orthorhombic MoWO6 in Amm2, orthorhombic, under biaxial strain of -0.8% in the (001) plane by DFT (PBEsol) => lattice parameter along the a axis 7.333 angstrom, cell parameter along the b axis 5.443 angstrom, cell parameter along the c axis 5.562 angstrom, mass per unit volume 5.622 g/cm^3, average nearest-neighbor distance ⟨dNN⟩ 1.784 angstrom, shortest Mo–neighbor distance in the first coordination shell 1.734 angstrom
trigonal Zn3P2 in P-3m1, trigonal by r2SCAN meta-GGA => calculated band gap Eg 0.00 eV; vs expt.: Zn3P2 (P42/nmc): band gap = 1.5 eV
triclinic RuAg4 in P-1, triclinic by r2SCAN meta-GGA (remark: not the ground state) => average DOS within approximately ±0.4 eV of the Fermi level 0.545 states/eV per atom, largest atomic spin magnetic moment 1.638 μB
monoclinic SnMgGe2N4 in Cm, monoclinic by DFT (PBEsol) (remark: doubtful: the k-points may have missed a band edge, or a crossing of bands) => conduction-band effective mass 0.57 m₀
cubic CdAgZn2 in Fm-3m, cubic by MACE-MPA-0 (machine-learned potential) => frequency of the lowest Γ-point optical mode (negative values denote imaginary frequencies) 80.89 cm-1
FeZnCr4O8 in Cm by r2SCAN meta-GGA => magnetic moment 0.00 Bohr magnetons per atom
LiCoPO4 in I-4 by revPBE => calculated band gap Eg 0.97 eV; vs expt.: LiCoPO4 (Pnma): optical gap = 4.6 eV (powder, main absorption edge in diffuse reflectance)
monoclinic SnGe4Si7 in Cm, monoclinic, +1.5% uniaxial deformation along [010] by GFN1-xTB (tight binding) (remark: doubtful: the gap is so narrow that the bands may be inverted) => conduction-band effective mass 0.33 m₀